* rhombohedral Hf₂TiN₂ in R3m, rhombohedral: r²SCAN cell volume per atom 13.0 Å3/atom
* orthorhombic HfSbTe in Immm, orthorhombic: r²SCAN cell volume per atom 25.4 Å3/atom
* orthorhombic Ba₂YNi₃O₇ in Pmmm, orthorhombic: r²SCAN cell volume per atom 12.9 Å3/atom
* AgAl2AsSe2 in I-4m2: r²SCAN+rVV10 cell volume per atom 23.8 Å3/atom
* tetragonal Pd₄Se in P-42₁c, tetragonal: r²SCAN+rVV10 cell volume per atom 15.6 Å3/atom
* tetragonal Pr₄BiTe₃ in I4/mmm, tetragonal: r²SCAN+rVV10 cell volume per atom 33.2 Å3/atom
* MgIr2 in P63/mmc: r²SCAN+rVV10 cell volume per atom 16.0 Å3/atom [measured: volume 16.17 Å³/atom (diffraction)]
* V6O11 in P-1: r²SCAN+U cell volume per atom 10.1 Å3/atom [measured: volume 10.00 Å³/atom (diffraction)]
* orthorhombic Zn₂PI in Pna2₁, orthorhombic: r²SCAN cell volume per atom 25.9 Å3/atom
* tetragonal TiNiZn₃ in P4/nmm, tetragonal: r²SCAN cell volume per atom 13.5 Å3/atom
* triclinic Bi₆CoO₁₂ in P-1, triclinic: r²SCAN cell volume per atom 14.9 Å3/atom
* tetragonal double perovskite barium yttrium tantalate: r²SCAN0 cell volume per atom 14.9 Å3/atom
* orthorhombic In₃PTe₃ in Pmn2₁, orthorhombic: r²SCAN+rVV10 cell volume per atom 32.7 Å3/atom
* trigonal ScNb₂C₃ in P-3m1, trigonal: r²SCAN cell volume per atom 11.6 Å3/atom
* monoclinic CuTaO₃ in C2/m, monoclinic: r²SCANh cell volume per atom 13.7 Å3/atom
* Bi3AsSe3 in R3m: HSE cell volume per atom 28.7 Å3/atom
* rhombohedral Fe₆CoGe in R-3m, rhombohedral: r²SCAN cell volume per atom 11.8 Å3/atom
* rhombohedral EuCd₂I₆ in R-3m, rhombohedral: r²SCAN+rVV10 cell volume per atom 38.3 Å3/atom
* Ba3Ru2O7 in I4/mmm: r²SCAN cell volume per atom 14.4 Å3/atom
* tetragonal AgGa₅S₈ in P-4, tetragonal: HSE cell volume per atom 21.7 Å3/atom
* MgZn2 in I41/amd: r²SCAN cell volume per atom 16.3 Å3/atom [measured: MgZn2 (P63/mmc): volume 16.23 Å³/atom (diffraction)]
* hexagonal Pr₂NI in P6₃/mmc, hexagonal: r²SCAN cell volume per atom 24.5 Å3/atom
* low-temperature Ru₂Ge₃: r²SCAN cell volume per atom 15.2 Å3/atom [measured: volume 14.68 Å³/atom (diffraction)]
* trigonal Ga₂SeS in P3m1, trigonal: vdW-DF-cx cell volume per atom 26.7 Å3/atom